First-principles data

Formula; Space group; Theory; Remark; Result; experiment
Co2LaAsN; Cmcm; DFT (r2SCAN); -; "maximum local moment m_max 1.43 μ_B; saturation magnetic polarisation Js 0.00 T; Fermi-level spin polarization magnitude 0.0 %; min(E_non-FM) − EFM -20 meV per magnetic atom"; -
ReRuCl6; P-31m; DFT (r2SCAN); -; "maximum local moment m_max 1.61 μ_B; saturation magnetic polarisation Js 0.00 T"; -
Mn2PuGe2; I4/mmm; DFT (r2SCAN); -; "maximum local moment m_max 5.06 μ_B; saturation magnetic polarisation Js 0.00 T; Fermi-level spin polarization magnitude 0.0 %; min(E_non-FM) − EFM -127 meV per magnetic atom"; -
Ni2KF5; C2/m; r2SCAN+rVV10; -; "maximum local moment m_max 1.69 μ_B; saturation magnetic polarisation Js 0.00 T; min(E_non-FM) − EFM -27 meV per magnetic atom"; -
Li4Mo5O10; P-1; r2SCAN+U; the magnetic order is undecided; "maximum local moment m_max 1.64 μ_B; saturation magnetic polarisation Js 0.11 T; min(E_non-FM) − EFM -182 meV per magnetic atom"; -
WEuC2; Pnma; DFT (r2SCAN); -; "maximum local moment m_max 6.44 μ_B; saturation magnetic polarisation Js 1.40 T; Fermi-level spin polarization magnitude 48 %; min(E_non-FM) − EFM 4 meV per magnetic atom"; -
UYbN2; I4_1/amd; DFT (r2SCAN); -; "maximum local moment m_max 1.35 μ_B; saturation magnetic polarisation Js 0.00 T; Fermi-level spin polarization magnitude 0.0 %; min(E_non-FM) − EFM -14 meV per magnetic atom"; -
Fe5CuO8; F-43m; r2SCAN+U; -; "maximum local moment m_max 3.92 μ_B; saturation magnetic polarisation Js 1.17 T; min(E_non-FM) − EFM -100 meV per magnetic atom"; Cu0.5Fe2.5O4 (alloy, Fd-3m): saturation moment per atom 0.7143 μB (10 K, saturation magnetization)
cesium europium chloride; Pnma; r2SCAN+rVV10; -; "maximum local moment m_max 6.85 μ_B; saturation magnetic polarisation Js 0.48 T; min(E_non-FM) − EFM 1 meV per magnetic atom"; -
ThFeI5Br; Cc; r2SCAN+U; the magnetic order is undecided; "maximum local moment m_max 3.66 μ_B; saturation magnetic polarisation Js 0.14 T; min(E_non-FM) − EFM 0.0 meV per magnetic atom"; -
AlFe3O6; P-31c; r2SCAN+U; -; "maximum local moment m_max 3.97 μ_B; saturation magnetic polarisation Js 0.59 T; min(E_non-FM) − EFM -191 meV per magnetic atom"; -
calcium ferrate(IV); P2_1/c; PBE0; -; "maximum local moment m_max 3.86 μ_B; saturation magnetic polarisation Js 0.00 T"; ordered moment 3.5 μB (for Fe, the larger of two sites' moments, by neutron diffraction)